optB88-vdW run on B6Sb (space group R-3m) finished: cell volume per atom = 10 A^3/atom
r²SCAN run on Y3AgPd2Si2Ge (space group Amm2, orthorhombic), uniaxial strain ε = +2% along [100] finished: cell volume per atom = 19 A^3/atom
mBEEF run on C15 ZrFe2 (space group Fd-3m, cubic) finished: cell volume per atom = 15 A^3/atom; vs lab value: volume = 14.83 Å³/atom (diffraction)
PET-OMAD-S+D3(BJ) (machine-learned potential) run on OsO2F4 (space group P6_1, hexagonal) finished: cell volume per atom = 14 A^3/atom
r²SCAN run on NaSrSnBiO6 (space group F-43m, cubic) finished: cell volume per atom = 14 A^3/atom
r²SCAN run on GaAl4B3P8 (space group Cm, monoclinic) finished: cell volume per atom = 17 A^3/atom
r2SCAN+D3(BJ) run on C6H6BrN (space group P2_1/m, monoclinic), at 1.5 GPa finished: cell volume per atom = 10 A^3/atom; vs lab value: C6H6BrN (P21/m) at ambient pressure: volume = 11.43 Å³/atom (120 K, diffraction)
GGA-PBEsol run on MgCo2BiO6 (space group R3), -1% biaxial strain in the (0001) plane finished: cell volume per atom = 10 A^3/atom
rev-vdW-DF2 run on ZrSeTe (space group P3m1) finished: cell volume per atom = 27 A^3/atom
rVV10 run on FeNb2S6 (space group Cc, monoclinic) finished: cell volume per atom = 19 A^3/atom
vdW-DF2 run on OCl2 (space group I4_1/amd, tetragonal) finished: cell volume per atom = 22 A^3/atom
MACE-MPA-0 (machine-learned potential) run on MgZn4SSe4 (space group R3m) finished: cell volume per atom = 24 A^3/atom